1. Cr3Fe3Ni2C2 [P-4m2, no. 115], +1.6% uniaxial strain parallel to [110]: PET-OMat-S (machine-learned potential) volume 10.7 Å³ per atom
2. hexagonal cadmium selenide: LDA volume 26.9 Å³ per atom [observed: volume = 28.05 Å³/atom (diffraction)]
3. cubic strontium titanate, +2% uniaxial strain parallel to [001]: PET-OMat-S (machine-learned potential) volume 12.4 Å³ per atom [observed: unstrained SrTiO3 (Pm-3m): volume = 11.91 Å³/atom (diffraction)]
4. MgLiSn [F-43m]: PET-OMat-S (machine-learned potential) volume 21.9 Å³ per atom
5. TaPd [P4/nmm, no. 129]: LAK volume 17.2 Å³ per atom
6. Pd2Au [Cmcm], at 4 GPa: PET-OMat-S (machine-learned potential) volume 15.8 Å³ per atom
7. delta′-LiAl3 [Pm-3m, no. 221]: CHGNet 0.3.0 (machine-learned potential) volume 16.3 Å³ per atom
8. InFe3O6 [R3, no. 146], (0001) in-plane biaxial strain of +1%: PBEsol volume 10.6 Å³ per atom